Simulation summary

Compound & Space group & System & Method & Average volume per atom [Å3/atom] & measured \\
\hline
CoO4V & Imma, #74 & no spin & r2SCAN+U & 9 & - \\
La3Ti2N5I2 & I4/mmm & - & r2SCANh & 20 & - \\
Be2(BF4)F3 & Imm2 & - & r2SCAN & 16 & - \\
B10Mn3 & C2/m, #12 & - & r2SCAN & 7 & - \\
BaO6Ru2 & P63/mcm, #193 & - & r2SCAN & 15 & - \\
tetragonal spinel CdMn2O4 & - & - & PBE & 12 & - \\
B2ReV & Amm2, #38 & - & r2SCAN & 9 & - \\
Hg2As3Cl & C2/c & - & r2SCAN & 25 & - \\
K3O3Pd & P-1, #2 & - & r2SCAN & 18 & - \\
Fe5O9Tl3 & C2, #5 & - & r2SCAN & 14 & - \\
Co3F15Fe2 & C2/c, #15 & - & r2SCAN+U & 12 & - \\
Lu2O4Sr & P2/m, #10 & - & HSE06 & 16 & - \\
Br4ClSb & Pmmn, #59 & - & r2SCAN+D4 & 36 & - \\
AsTlZn & P63/mmc, #194 & - & r2SCAN+rVV10 & 25 & - \\
Br2Mg & P-3m1, #164 & - & r2SCAN+rVV10 & 26 & - \\
BFO & I4mm, #107 & - & r2SCAN0 & 54 & - \\
La2O5Te2Ti2 & I4/mmm, #139 & - & HSE06 & 20 & - \\
Ag3Au3K2S4 & P-3m1, #164 & - & r2SCAN & 27 & - \\
FeHIr3Mn4 & P4/mmm, #123 & - & r2SCAN & 12 & - \\
Zr5Pb3Sn & P63/mcm & - & r2SCAN & 23 & - \\
RbZnP3O9 & R3 & - & r2SCAN & 15 & - \\
CaILaO6 & P-31c, #163 & - & PBE & 15 & - \\
CsCuSe3Zr & Cmcm, #63 & - & r2SCAN & 27 & volume = 26.32 Å³/atom (153 K, diffraction) \\
NiMnN & P4/mmm & - & r2SCAN+rVV10 & 10 & - \\